DFT results

DFT (PBEsol) predicts that zircon-type bismuth vanadate (+1.6% isotropic strain within the (001) plane) (remark: doubtful: two programs disagree under PBEsol) has a static dielectric constant of 53.7. Experiment gives unstrained BiVO4 (C2/c) a static permittivity of 68 (ceramic, microwave frequency).
DFT-LDA gives TlNa2PS4 [#121] (remark: doubtful: it includes the strain energy of another functional's geometry) an E_f of -0.76 eV/atom.
vdW-DF-cx predicts that Al4MgSr [#191] (-1% strain applied along the [11-20] axis) has a computed band-gap energy of 0.00 eV.
HSE06+D3(BJ) gives WMoS4 [P-6m2] a computed minimum vertical band gap of 2.076 eV. In the lab, Mo0.5W0.5S2 (alloy, P63/mmc) shows a smallest direct gap of 1.86 eV (300 K, A exciton transition energy, exciton binding not added).
PET-OMAD-S (machine-learned potential) gives HgInPSe [R3m] an E_f of -0.22 eV/atom.
r2SCAN meta-GGA gives rock-salt silver chloride [#225] an atomic volume of 21.3 A^3/atom. Experimentally, it has a volume of 21.33 Å³/atom (diffraction).
PBEsol+SOC gives NiIr2 [P-3m1] (on the lattice of RuIr2) a density of states within about 0.2 eV of the Fermi energy of 1.450 states/eV per atom, a maximum atom-resolved spin moment of 0.351 μ_B and a max. abs. orbital moment on a single atom of 0.044 μ_B.
DFT (PBEsol) predicts that AlGa2BP4 [#38] (-4.5% uniaxial deformation along [010], cell otherwise fixed) has a lowest ω_opt(Γ) (< 0 if imaginary) of 69.76 1/cm.